Q: What does PBEsol give for antifluorite Rb2O (Fm-3m) (remark: without LO-TO splitting)?
A: The highest Γ-point phonon frequency is 175 cm-1.

Task: estimate the PBEsol result for Ti2HfC3 (I4/mmm).
Answer: D$_{calc}$ 7.988 g/cm^3, mean nearest-neighbour (NN) spacing 2.136 Å, a 3.127 Å, c lattice constant 13.19 Å and mean Hf-site bond distance (CN = 6) 2.226 Å

Q: What does PBEsol give for ZnSiN$_{2}$ (P3m1, #156) (remark: without LO-TO splitting)?
A: The highest Γ-point phonon frequency is 1005 cm-1.

Q: What does LDA give for Ni$_{3}$Pb (Pm$\bar{3}$m, #221) (remark: doubtful: the average over energy may be far from the value at the Fermi level itself, and can even change the other way)?
A: The DOS within ~0.2 eV of E$_{F}$ is 0.676 states/eV per atom and the average v$_{F}$ is 1.450 10⁵ m/s.

Q: What does PBEsol give for rocksalt KBr (Fm$\bar{3}$m, #225) (1.5 GPa) (remark: without LO-TO splitting)?
A: The highest Γ-point phonon frequency is 134 cm-1.
In the lab, KBr (Fm-3m) shows a highest zone-centre phonon of 115 cm⁻¹ (film, far-infrared transmission).

Q: What does PET-OMat-S (machine-learned potential) give for ZrTe (P$\bar{6}$m2, #187)?
A: The V/N is 24.2 A^3/atom.
Measurements on it find a volume of 23.63 Å³/atom (diffraction).

Q: What does PBEsol give for antifluorite Li$_{2}$Se?
A: The E$_{form}$ is -1.26 eV atom⁻¹.
In experiments on it, the formation enthalpy is -401.8 kJ/mol, or -1.388 eV/atom.

Task: estimate the PET-OMat-S (machine-learned potential) result for TiSiC$_{2}$ (R3m, #160).
Answer: G$_{VRH}$ 68.15 GPa, E$_{VRH}$ 180.6 GPa, single-crystal elastic constant C11 316.6 GPa, single-crystal elastic constant C12 100.8 GPa, single-crystal elastic constant C13 92.49 GPa and single-crystal elastic constant C33 346.8 GPa

Q: What does r2SCAN give for CsCl-type LuAu?
A: The ρ(300 K) is 18.0 micro-ohm cm.

Q: What does PBEsol give for alpha-Ti (P63/mmc) (at 5 GPa)?
A: The single-crystal elastic constant C13 is 97.79 GPa, the single-crystal elastic constant C33 is 223.9 GPa, the single-crystal elastic constant C44 is 41.29 GPa, the Poisson's ratio from the Hill-averaged bulk and shear moduli is 0.348, the longitudinal sound speed in the polycrystalline material is 6.312 km/s and the polycrystalline transverse sound velocity is 3.044 km/s.
Measurements on Ti (P63/mmc) at ambient pressure find a C33 of 180.7 GPa (single crystal), a C44 of 46.5 GPa (experimental value quoted from Landolt-Börnstein), a longitudinal speed of sound of 6.07 km/s (polycrystal, 295 K) and a transverse speed of sound of 3.12 km/s (at room temperature). Measurements on Ti (hcp, P63/mmc) at ambient pressure find a Poisson's ratio of 0.33. Measurements on Ti (α, hexagonal close-packed, P63/mmc) at ambient pressure find a C13 of 69 GPa (single crystal, 298 K, adiabatic).

Q: What does GFN1-xTB (tight binding) give for Ga4P3As (R3m)?
A: The V/N is 22.8 A^3/atom.

Task: estimate the r2SCAN result for CsCl-type IrAl.
Answer: V/N 13.5 A^3/atom

Q: What does PBE give for rock-salt PbTe (Fm-3m)?
A: The V/N is 35.3 A^3/atom.
In the lab, PbTe (Fm-3m) shows a volume of 33.73 Å³/atom (diffraction).

Q: What does PBE0@PBE give for periclase (MgO)?
A: The calculated minimum direct band gap is 7.199 eV.
Experiment gives it a band gap of 7.8 eV (magnesia).

Q: What does PBEsol give for 2H-CuInO2 (P63/mmc) (at 2 GPa)?
A: The V/N is 13.5 A^3/atom.
When CuInO2 (R-3m) at ambient pressure is measured, the volume is 13.60 Å³/atom (diffraction).

Q: What does r2SCAN give for B$_{2}$NAs (P$\bar{4}$m2, #115) (+3% [110] uniaxial strain) (remark: doubtful: the gap is so narrow that the bands may be crossed or inverted)?
A: The calculated minimum direct band gap is 0.018 eV.

Task: estimate the r2SCAN result for B2 LaMg.
Answer: DOS within ~0.2 eV of E$_{F}$ 1.022 states/eV per atom, average v$_{F}$ 3.462 10⁵ m/s, intraband plasma frequency ω$_{p}$ (isotropic average) 3.587 eV and direction-averaged ρλ 15.94 10⁻¹⁶ Ω m²

Task: estimate the PBE result for CsCl-type ScCd.
Answer: V/N 22.3 A^3/atom

Task: estimate the PET-OMAD-S (machine-learned potential) result for B1 NaBr (2 GPa).
Answer: V/N 24.1 A^3/atom
When NaBr (Fm-3m) at ambient pressure is measured, the volume is 26.65 Å³/atom (305 K, diffraction).

Task: estimate the PBEsol result for PtCu3 (Pm-3m).
Answer: lowest ω$_{opt}$(Γ) (< 0 if imaginary) 142.6 cm-1

Q: What does PBE0@PBE give for KO (P6$_{3}$/mmc, #194)?
A: The calculated band gap is 5.09 eV.

Task: estimate the AM05 result for TiWRuAl (F$\bar{4}$3m, #216).
Answer: V/N 14.7 A^3/atom

Q: What does PBEsol give for WMoGe2Si2 (P4/mmm)?
A: The single-crystal elastic constant C33 is 450.2 GPa, the single-crystal elastic constant C44 is 182.4 GPa, the intraband plasma frequency ω$_{p}$ (isotropic average) is 2.597 eV, the in-plane Drude plasma frequency is 2.381 eV, the Drude plasma energy ħω_p along the c axis is 2.983 eV and the direction-averaged ρλ is 46.29 10⁻¹⁶ Ω m².

Q: What does MS2 give for B2 W$_{0.5}$Mo$_{0.5}$?
A: The calculated band gap is 0.00 eV.